MgZn3O4 (space group Pmn21)
functional: hybrid DFT (HSE06)
calculated Eg: 3.2 eV
expt.: Mg0.25Zn0.75O (alloy, wurtzite, P63mc): band gap 3.8 eV (film, 300 K, optical absorption)

Gd2Te4O11 (space group C2/c)
functional: hybrid DFT (HSE06)
calculated Eg: 4.7 eV

AlHg₂AgS₄ (space group I4̄2m)
functional: DFT (r2SCAN)
calculated Eg: 0.9 eV

Na2AuBi (space group Cmcm)
functional: hybrid DFT (HSE06)
calculated Eg: 0.7 eV

Ti₃GeO₈ (space group C222)
functional: hybrid DFT (HSE06)
calculated Eg: 4.0 eV

CsTlO (space group C2/m)
functional: hybrid DFT (HSE06)
calculated Eg: 2.2 eV

Nb₃₂ZnMg₁₅O₉₆ (space group C2)
functional: hybrid DFT (HSE06)
calculated Eg: 5.2 eV

orthorhombic In₂Ba₂O₅
functional: DD-r²SCANH with spin-orbit coupling
calculated Eg: 3.1 eV
expt.: optical gap 2.94 eV (at an unstated temperature, by diffuse reflectance spectroscopy, on a polycrystal)

BiLa₃O₆ (space group Ia3̄)
functional: hybrid DFT (HSE06)
calculated Eg: 3.5 eV

Sn₂PdY (space group Cmcm)
functional: DFT (r2SCAN)
calculated Eg: 0.0 eV

Rb4Zn3F10 (space group I4/mmm)
functional: hybrid DFT (HSE06)
calculated Eg: 6.6 eV

AlGeTe3 (space group P-31m)
functional: G0W0 with spin-orbit coupling
calculated Eg: 1.7 eV